* CuInW2O8 (C2/c), -2.4% biaxial strain in the (100) plane: WC calculated band gap 0.73 eV
* Cs2SnI6 (Fm-3m), -1.5% isotropic strain within the (001) plane: PBEsol energy relative to the unstrained cell 0.754 meV/atom, mean in-plane stress, positive in tension -0.238 GPa
* MnSbSe2I (C2/m), FM: WC largest spin moment on one atom 4.208 μB
* gray As: PBE+D4 (remark: without LO-TO splitting) highest zone-center phonon frequency 238 cm-1; vs lab value: highest zone-centre phonon = 255.7 cm⁻¹ (single crystal, Raman scattering at room temperature)
* Ru5NiGe3Si3 (Imm2), +0.8% uniaxial strain along [010]: PET-OMAD-S (machine-learned potential) volume 12.8 Å³/atom
* Y2Sc2GaN5 (R3m), (0001) in-plane biaxial strain of -3%, no out-of-plane cell relaxation: MS2 mean electron effective mass 0.27 m_e
* Fe7Co (Immm): MEAM (force field) (remark: without LO-TO splitting) highest zone-center phonon frequency 298 cm-1
* FeAl2F9 (P-3m1), -1% isotropic strain within the (0001) plane: PBE net magnetic moment 0.42 μB/atom
* BeMgO2 (P3m1): SevenNet-0 (machine-learned potential) lowest optical phonon at the zone centre (negative if imaginary) 74.53 cm⁻¹
* TiN (Fm-3m), on the lattice of HfN: PET-MAD-S 1.6 (machine-learned potential) shear modulus (Hill average) 94.84 GPa, Young's modulus (Hill average) 222.3 GPa, elastic constant C11 202.3 GPa, elastic constant C12 68.37 GPa, elastic constant C44 119.7 GPa, Poisson's ratio (Hill average) 0.172; vs lab value: unstrained TiN (cubic, Fm-3m): shear modulus = 192 GPa, Young's modulus = 370 GPa, Poisson's ratio = 0.19
* ordered FeS0.25Te0.75 (Pmm2), +2% isotropic strain within the (100) plane: r2SCAN calculated band gap 0.00 eV
* Co2Ni2GeSi3 (Pm), on the lattice of Pt2Ni2GeSi3: PBE calculated band gap 0.00 eV
* Li6S2HCl (C2): PET-OMat-S+D3(BJ) (machine-learned potential) volume 16.0 Å³/atom
* ordered TiSe0.5S0.5 (Imm2), -0.75% isotropic strain within the (100) plane: PBE lattice constant a 3.365 Å, lattice constant b 6.576 Å, lattice constant c 5.753 Å, density 5.393 g/cm³, mean distance to the nearest neighbour 2.520 Å, shortest distance from Ti to its first shell of neighbours 2.518 Å
* Hg3SeTe2 (P3m1): PBEsol volume 32.6 Å³/atom
* Sr2HfTiO6 (Pmm2), -3% isotropic strain within the (100) plane: PBEsol energy relative to the unstrained cell 28.74 meV/atom, mean in-plane stress, positive in tension -12.69 GPa